Li2ZnCl4 (dilithium tetrachlorozincate) [Pmn21]
functional: r²SCAN+rVV10
d_h: 0.7 pC/N
minimum principal strain per unit electric field along the polar axis: -11.8 pC/N
maximum shear piezoelectric coefficient: 24.0 pC/N
maximum thickness-shear electromechanical coupling coefficient k²: 10.7 %

MnAl2 [I4/mmm], NM calculation
functional: r²SCAN
formation energy: -0.06 eV per atom

K2TaSbO6 [R3]
functional: HSE06
calculated smallest direct gap: 4.43 eV
calculated fundamental gap including spin–orbit effects: 4.42 eV

MgAg5Zn4 [C2/m]
functional: r²SCAN
spectral bandwidth of optical hyperbolicity: 0.00 eV
chroma C*: 1
lightness in CIE L*a*b* colour space: 89
colour coordinate a*: 0.00
yellowness (b*): 1
minimum plasma energy over polarizations: 4.83 eV

Ni2Ga2Ge [P-3m1]
functional: r²SCAN
formation energy: -0.30 eV per atom

Cu2Te (cuprous telluride) [P6/mmm]
functional: r²SCAN
magnetization M: 0.00 μB/atom

Mo2B2TeSe5 [P3m1]
functional: r²SCAN
r2SCAN electronic dielectric constant: 11.22

LiBF4 [C2221]
functional: r²SCAN
remark: without LO-TO splitting
highest optical phonon frequency at Γ: 1118 1/cm

ZrZnAl2 [P4/mmm]
functional: r²SCAN
calculated electronic band gap: 0.00 eV

ZrTi2S6 [C2/m]
functional: r²SCAN
high-frequency dielectric constant ε_∞: 11.27
lowest zone-center optical phonon frequency: 54 1/cm
ω_max(Γ) with LO–TO splitting: 381 1/cm
mean wavenumber of the polar vibrational modes: 104 1/cm

LiAl(TeO3)2 [P21/c]
functional: r²SCAN
formation energy: -1.76 eV per atom

PbSnCl2 [R-3m]
functional: HSE06
calculated electronic band gap: 0.00 eV

SrGeP2O8 [P-3], temperature: 300
functional: Boltzmann equation in PET-MAD (on a structure that the potential relaxed and DFT didn't)
mean LTC at 300 K (phonon Boltzmann equation, machine-learned force field): 2.80 W/(m K)
lattice thermal conductivity along the most conductive direction at 300 K from the Boltzmann transport equation with a machine-learned potential: 3.30 W/(m K)
lattice contribution to the thermal conductivity at 300 K, minimized over direction (Boltzmann equation, ML interatomic potential): 1.70 W/(m K)
lattice thermal conductivity anisotropy ratio κ_max/κ_min at 300 K (BTE, machine-learned potential): 1.86
isotropic average of κ_l at 300 K in the absence of isotopic disorder (MLFF-based Boltzmann transport calculation): 2.80 W/(m K)
mean ratio of phonon linewidth to phonon frequency at 300 K from the Boltzmann equation with MLIP force constants: 3.4 %

ThZnAsN [R-3m]
functional: r²SCAN with spin-orbit coupling
signed inversion gap at the r2SCAN level (positive if normal, negative if inverted): 1.00 eV

Cs2BeF4 (cesium tetrafluoroberyllate) [Pnma]
functional: r²SCAN
total (electronic + ionic) dielectric constant: 6.7

tsumgallite (gallium oxyhydroxide)
functional: r²SCAN+rVV10
atomic volume: 8.1 Å³/atom
experimental value: volume = 8.22 Å³/atom (293 K, diffraction)

CdIn2I4 [P21]
functional: r²SCAN+rVV10
formation energy: -0.56 eV per atom

MgHf3S6 [C2/m], wavelength: 633, thickness: 10
functional: PBEsol
colour coordinate a*: -12
yellowness (b*): -12
chroma C*: 17
α_sol (flat surface): 61 %
visible light transmittance of a film 10 nm thick: 64 %
spectral bandwidth of optical hyperbolicity: 0.68 eV

TaNb5Te4 [P4/mmm], wavelength: 633, thickness: 10
functional: r²SCAN+rVV10
yellowness (b*): 2
chroma C*: 2
α_sol (flat surface): 48 %
visible light transmittance of a film 10 nm thick: 28 %
spectral bandwidth of optical hyperbolicity: 0.19 eV
difference in reflectivity between polarization directions at a wavelength of 633 nm: 10 points

Li2Mg2In [R3m]
functional: PBEsol
formation energy: -0.17 eV per atom

Li2CuNbS4 [P31]
functional: r²SCAN with independent particles and HSE06's gap, at 589 nm
birefringence Δn at 589 nm for a photon energy below the direct gap: 0.026
index of refraction at λ = 589 nm (if hν is below the direct bandgap): 2.24

V3MoP4 [P63/mmc]
functional: r²SCAN
D_calc: 5.48 g/cm^3
E_compound − E_competing phases: -1 meV per atom
cohesion energy: 5.02 eV per atom
N(E_F): 0.36 per eV per atom

Ba2Ca7B18S36 [P-3]
functional: r²SCAN
formation energy: -1.05 eV per atom

NiHfSe2 [P3m1]
functional: r²SCAN+rVV10
D_calc: 8.61 g/cm^3
E_compound − E_competing phases: 131 meV per atom
cohesion energy: 5.28 eV per atom

YPb3 [Pm-3m]
functional: r²SCAN
spectral bandwidth of optical hyperbolicity: 0.00 eV
chroma C*: 3
lightness in CIE L*a*b* colour space: 88
colour coordinate a*: 1
yellowness (b*): 3
minimum plasma energy over polarizations: 6.99 eV

VMoO5(OH) [P1]
functional: an optimally tuned hybrid with spin-orbit coupling
calculated electronic band gap: 3.27 eV

Sc3TcAg2 [P4/mmm]
functional: r²SCAN
electrical resistivity at 300 K: 20.5 μΩ cm

LiSrFe4P4 [P4/mmm]
functional: r²SCAN
largest atomic magnetic moment: 1.61 Bohr magnetons
magnetisation μ_0M: 0.00 T
modulus of the electron spin polarization P(E_F): 0.0 %
energy by which FM order is favored over the best competing order: -73 meV per magnetic atom

ZrNI (zirconium nitride iodide) [C2/c]
functional: derived from perturbation theory for the dielectric response (r²SCAN)
refractive index for light polarised along the slowest principal axis: 2.61
maximum principal value of the zirconium Born effective charge tensor: 6.69 e

La4InAl3 [Amm2]
functional: PBE
atomic volume: 27.6 Å³/atom

Na2Li2Cu2Se3 [I4mm]
functional: HSE06
formation energy: -0.95 eV per atom

TiWO2(PO4)2 [Pc]
functional: r²SCAN
r2SCAN electronic dielectric constant: 4.02